Within PBEsol, beta-tantalum oxynitride (space group P21/c, #14) is found to have a mean atomic volume of 10.6 A^3/atom. Measurements on it find a volume of 10.66 Å³/atom (diffraction).

SrAg2GeS4 (space group I222, #23) was studied in HSE06 with spin-orbit coupling where it matters, at 300 K, where its HSE06 hole DOS mass equals 0.45 m_0.

Within r2SCAN+rVV10, double perovskite Sr2MgUO6 is found to have a mean atomic volume of 13.6 A^3/atom.

Within PBEsol, Mn16Rh15AgSi16 (space group Cm, #8) is found to have an elastic shear modulus of 73 GPa and a Young's modulus of 191 GPa.

Ce4Pd3Sb8 (space group P-4m2, #115) was studied in r2SCAN, where its largest atom-resolved magnetic moment equals 0.93 Bohr magnetons, its magnetization equals 0.00 T, its unsigned degree of spin polarisation at EF equals 0.00 % and its magnetic energy difference ΔE = E_other − EFM (lowest-energy other order) equals -17 meV per magnetic atom.

Within r2SCAN, La3O3Se (space group C2/m, #12) is found to have an incompressibility of 53 GPa.

LiNb8Rh23 (space group P4/mmm) was studied in r2SCAN, where its density equals 11.22 g cm⁻³, its E_hull (compound itself excluded from the hull) equals 34 meV atom⁻¹, its atomization energy per atom equals 6.10 eV/atom and its density of states at the Fermi level equals 0.66 per eV per atom.

CdAsP (space group Pna21) (carriers: holes) was studied in HSE06, where its mh* in the lightest direction (HSE06) equals 0.53 m_0, its HSE06-calculated hole mass mh along the highest-mass direction equals 1.03 m_0, its assured valence-band density of states effective mass at the HSE06 level equals 0.93 m_0, its hole Fermi surface complexity factor (HSE06) equals 7.2, its assured Nv*K* for holes (HSE06) equals 1.3 and its smallest HSE06 direct gap between the top two valence bands near the band edge equals 0.04 eV.